Simulation summary

Compound  Space group  System  measured  Functional  Remark  Result
TiRh3  Pm-3m  +2.4% biaxial strain in the (110) plane  -  MACE-MPA-0 (machine-learned potential)  -  energy difference ΔE with respect to the unstrained lattice 21.22 meV/atom; mean biaxial stress (tension positive) 9.429 GPa
Z-phase TaCrN  -  -  -  PET-OMat-S (machine-learned potential)  -  bulk modulus B 303 GPa
tetragonal FeCo2PtN  P4/mmm, no. 123  (001)-plane biaxial strain: +1%  -  HSE06  -  calculated band gap E_g 0.00 eV
monoclinic magnesium metasilicate (MgSiO3)  P21/c, no. 14  (100)-plane biaxial strain: +1%  -  LDA  -  directionally averaged hole effective mass (harmonic mean) 5.162 m_e
TiPdGe  Pnma  -0.5% biaxial strain in the (100) plane  unstrained TiPdGe (P-62m): volume = 15.52 Å³/atom (293 K, diffraction)  r2SCAN  -  atomic volume 15.4 Å³ per atom
tetragonal Tl2SbBi  P-4m2, no. 115  -  -  PBEsol  -  atomic volume 38.5 Å³ per atom
trigonal UAs2O6  P-3m1, no. 164  -  -  r2SCAN  without LO-TO splitting  highest phonon wavenumber at q = 0 (without LO–TO splitting) 685 cm⁻¹
rhombohedral SrPdCuZn  R3m, no. 160  constrained to the SrNiCuZn lattice  -  PBEsol  -  average DOS within approximately ±0.2 eV of the Fermi level 0.393 states/eV per atom; Fermi-surface average of v_F 6.392 10⁵ m/s
trigonal VHf3S4Te4  P3m1, no. 156  strained +2.4% in shear between [11-20] and [0001]  -  mBEEF  doubtful: the cells may differ in a second way, such as a distortion that only some of them made, so their differences needn't come from the stated change  average DOS within approximately ±0.4 eV of the Fermi level 0.293 states/eV per atom; spin polarization near E_F 29.11 %; maximum spin magnetic moment on a single atom 1.726 μ_B
tetragonal Sn4HgSe5  I4/mmm, no. 139  -  -  r2SCAN  -  calculated density 6.708 g cm⁻³; mean nearest-neighbor separation 2.933 angstrom; unit cell dimension a 4.185 angstrom; cell length c 30.25 angstrom; mean distance between the tin site and the 6 closest atoms 2.975 angstrom
tetragonal Au3Ni4Si  P4/mmm, no. 123  under an applied pressure of 9 GPa  -  optB88-vdW  doubtful: the average over energy may be far from the value at the Fermi level itself, and can even change the other way  average DOS within approximately ±0.2 eV of the Fermi level 0.814 states/eV per atom
rhombohedral Cd2Ga2O5  R3m, no. 160  -  -  MACE-MPA-0 (machine-learned potential)  -  bulk modulus B 128 GPa
LiSeAsS  Cm  -1% biaxial strain in the (100) plane  -  SCAN  -  directionally averaged hole effective mass (harmonic mean) 0.092 m_e; energy difference ΔE with respect to the unstrained lattice 1.480 meV/atom; mean biaxial stress (tension positive) -0.979 GPa
trigonal ZrSnSe2Te2  P-3m1, no. 164  -  -  r2SCAN+rVV10  -  calculated density 6.050 g cm⁻³; mean nearest-neighbor separation 2.817 angstrom; unit cell dimension a 3.901 angstrom; cell length c 12.97 angstrom; mean distance between the tin site and the 6 closest atoms 2.739 angstrom
CuNbO3  C2/m  +4.5% uniaxial strain along [100]  CuNbO3 (C2/m): a = 9.499, b = 8.439, c = 6.768 Å (powder X-ray diffraction, on the paper's own axes)  HSE06  -  unit cell dimension a 9.974 angstrom; lattice parameter b 8.413 angstrom; cell length c 6.842 angstrom; calculated density 4.735 g cm⁻³; mean nearest-neighbor separation 1.843 angstrom; minimum first-shell coordination distance d_min of O 1.769 angstrom
triclinic C6H6AlIO2  P-1, no. 2  -  -  PBEsol+D3  doubtful  directionally averaged hole effective mass (harmonic mean) 2.776 m_e
rhombohedral boron nitride  -  under an applied pressure of 6 GPa  BN (F-43m) at ambient pressure: volume = 5.91 Å³/atom (diffraction)  rVV10  -  atomic volume 8.2 Å³ per atom
Li2SrCaMg2Si2N6  C2  -  -  HSE06  -  calculated band gap E_g 4.23 eV
Ag12NiIn3  P4/mmm  -  -  SOGGA  -  average DOS within approximately ±0.4 eV of the Fermi level 0.352 states/eV per atom
A-type lanthanum oxide  -  strained +2.4% in shear between [0001] and [1-100]  -  HSE06  doubtful  directionally averaged hole effective mass (harmonic mean) 1.549 m_e
triclinic HfZr2S5Te  P1, no. 1  (001) biaxial strain, ε_∥ = +2%, ε_⊥ = 0  -  optPBE-vdW  -  directionally averaged hole effective mass (harmonic mean) 0.882 m_e
orthorhombic Y4AsSb2Se  Imma, no. 74  Imma ordering, 62% unlike pairs  -  PBEsol  -  calculated band gap E_g 0.00 eV
WRu4NiAl2  R-3m  -  -  r2SCAN+rVV10  -  average DOS within approximately ±0.2 eV of the Fermi level 0.646 states/eV per atom
K2PdF3Cl  Amm2  -  -  r2SCAN  -  atomic volume 19.7 Å³ per atom